| Formula | Symmetry | System | expt. | Method | Result |
|---|---|---|---|---|---|
| Ca₂SbN₃ | C2/m, No. 12 | - | - | HSE06 | theoretical smallest direct gap 2.32 eV |
| Cu₃ScS₃ | R3̄, No. 148 | - | Cu3ScS3 (trigonal, P-3): band gap 1.86 eV (thermal gap from conductivity) | HSE06 | theoretical smallest direct gap 2.21 eV |
| TlCaI₃ | R3̄, No. 148 | - | - | HSEsol | theoretical smallest direct gap 4.02 eV; crystallographic density Dx 4.79 g cm⁻³; energy relative to competing phases 25 meV atom⁻¹ |
| LiCl·H₂O | Pmm2, No. 25 | - | - | HSE06 | theoretical smallest direct gap 6.19 eV |
| BaLu₃O₄N | Cmc2₁, No. 36 | - | - | PBE | theoretical smallest direct gap 2.24 eV |
| RaAlSiH | P6₃mc, No. 186 | - | - | r²SCANh | theoretical smallest direct gap 0.99 eV; crystallographic density Dx 5.21 g cm⁻³ |
| Sr2IrH5 | I4mm | - | - | HSE06 | theoretical smallest direct gap 1.26 eV |
| Bi₇O₅F₁₁ | C2, No. 5 | - | band gap 4.05 eV (UV-vis diffuse reflectance) | r²SCAN+rVV10 | theoretical smallest direct gap 4.53 eV |
| CrF₃ | R3̄c, No. 167 | - | density 3.8 g/cm³ (288 to 298 K) | HSE06 | theoretical smallest direct gap 5.21 eV; crystallographic density Dx 3.62 g cm⁻³ |
| Mn2CrF6 | P42/mnm | - | - | r²SCAN+U | theoretical smallest direct gap 1.57 eV |
| Cs₄BSe₂I₃ | P6̄2m, No. 189 | ISPIN = 1 | - | r2SCAN | theoretical smallest direct gap 2.59 eV |
| MgAl2O4 | Cmcm | - | - | HSE06 | theoretical smallest direct gap 7.13 eV |